1. LiSrBi in P63/mmc: r2SCAN V/N 30 Å³/atom
2. monoclinic NiAsP7 in C2/m: r²SCAN+rVV10 formation energy per atom -0.1 eV atom⁻¹
3. rhombohedral Pb2Li2Te3 in R-3m: r2SCAN electronic part of the relative permittivity (ε_el) 11.53, min ω_opt(Γ) 39 cm^-1, highest zone-centre vibrational frequency including the LO shift 324 cm^-1, mean polar phonon frequency 43 cm^-1
4. orthorhombic SrLiSb in Pnma: r2SCAN electronic part of the relative permittivity (ε_el) 8.54
5. α-PbSnF4 in P4/nmm: PBEsol magnetic moment 0.0 μ_B/atom
6. Ca2GaN in Cmcm: r²SCAN+rVV10, from the optical spectrum plasma frequency of the Drude term 2.67 eV
7. orthorhombic LiB2CN in Pbcm: r²SCAN+rVV10 magnetic moment 0.0 μ_B/atom
8. monoclinic SrGeSeS in P2_1/c: HSE06 calculated lowest direct bandgap 2.40 eV
9. rhombohedral Zr2CS in R-3m: PBEsol square-wire resistivity ρ (w = 8 nm, T = 300 K) 36.1 μΩ cm
10. PtF2 in P42/mnm: r2SCAN V/N 21 Å³/atom
11. TiP-type HfP in P63/mmc: phonons alone in PBEsol, at 300 K electron mean free path λ (300 K) 12.1 nm
12. monoclinic VAlO4 in Pc, spin polarization neglected: r²SCAN+rVV10 calculated lowest direct bandgap 0.92 eV
13. trigonal Pb2BO6I in P3: r²SCAN+rVV10 ρ 6.04 g/cc, ΔE vs. competing phases 129 meV per atom, atomization energy per atom 4.36 eV atom⁻¹
14. monoclinic TaCsB2O6 in Cm: PBE0 calculated lowest direct bandgap 6.24 eV, ρ 4.88 g/cc
15. rhombohedral GdLiS2 in R-3m: r2SCAN V/N 21 Å³/atom
16. orthorhombic NiCs2As2 in Cmcm: r²SCAN+rVV10 with independent particles and HSE06's gap IPA optical dielectric constant 7.09, polarization-dependent absorption edge shift 0.30 eV, maximum theoretical power conversion efficiency (PCE) of a solar absorber layer 500 nm thick 22.7 %, abs. coeff. (589 nm) 5.57 per μm
17. trigonal Al2NaSi2 in P-3m1: r²SCAN+rVV10 formation energy per atom 0.0 eV atom⁻¹
18. sulvanite-type TaCu3Te4: r2SCAN (remark: without LO-TO splitting) ω_max(Γ) 225 cm^-1
19. trigonal Os9Ru3B14H2 in P3m1: r2SCAN reflectivity at 58.4 nm (TDDFT) 40.8 %, reflectivity at 30.4 nm (TDDFT) 1.72 %, inverse absorption coefficient α⁻¹ at 58.4 nm from time-dependent density functional theory 4.7 nm, inverse absorption coefficient α⁻¹ at 30.4 nm from time-dependent density functional theory 20.6 nm
20. CaPbCu2Te3 in Pnma: r²SCAN+rVV10 wavenumber of the softest optical phonon -47 cm^-1, highest zone-centre vibrational frequency including the LO shift 213 cm^-1
21. hexagonal PbPt: r²SCAN+rVV10 calculated VBM–CBM gap 0.0 eV
22. trigonal NiKIO6 in P312: r²SCAN+U highest Γ-point phonon frequency without LO–TO splitting 710 cm^-1, wavenumber of the most intense Raman band 603 cm^-1, Raman scattering efficiency of the strongest peak above 50 cm⁻¹ 1703.9 10⁻⁹ per cm and steradian, total Raman efficiency S_tot for shifts above 50 cm⁻¹ without LO lines 4151.4 10⁻⁹ per cm and steradian, area fraction of the most intense Raman band among all bands above 50 cm⁻¹ (excluding longitudinal modes) 41 %
23. KMoO2N in Pbcm: r²SCAN+rVV10 formation energy per atom -1.7 eV atom⁻¹
24. monoclinic Li4BH4Cl3 in Cc: r2SCAN ρ 1.45 g/cc, atomization energy per atom 3.36 eV atom⁻¹
25. WO2 in P63/mmc: HSE06+D3 formation energy per atom -1.8 eV atom⁻¹; vs experiment: WO2 (P21/c): formation enthalpy -589.5 kJ/mol (298.15 K)
26. monoclinic ordered Ga0.75Al0.25 in Cm, wavelength: 633, thickness: 10: r²SCAN+rVV10 C* value in CIELAB colour space 7, solar absorptance of a flat surface 32 %, visible light transmittance of a 10 nm thick film 7 %, spectral width of the hyperbolic region 0.00 eV
27. matlockite-type CaHCl: HSE06 calculated VBM–CBM gap 4.9 eV
28. cubic Tc2HfSb in Fm-3m: PBEsol λ⟨ω²⟩ 68 meV², logarithmic average phonon frequency ω_log 17.8 meV
29. PbThI6 in P312: rev-vdW-DF2 V/N 45 Å³/atom
30. orthorhombic BiAgK2 in Cmcm: PBEsol V/N 35 Å³/atom; vs experiment: BiAgK2 (C2221): volume 35.01 Å³/atom (diffraction)
31. TlAs in Fm-3m: r2SCAN ρ 9.33 g/cc, atomization energy per atom 2.28 eV atom⁻¹, Fermi-level density of states 0.58 per eV per atom
32. tetragonal PbO in P4/nmm: a calculation of effective masses (r²SCAN on HSE06's structure, without spin-orbit coupling) m_h* along the lightest direction 0.65 m_0, largest principal effective mass of holes 3.60 m_0, vertical energy spacing from the valence band edge to the next band below 1.76 eV, smallest splitting between the lowest and next conduction bands near the conduction band minimum 0.00 eV, closest approach in energy of the top valence band to the next lower band around the VBM 1.42 eV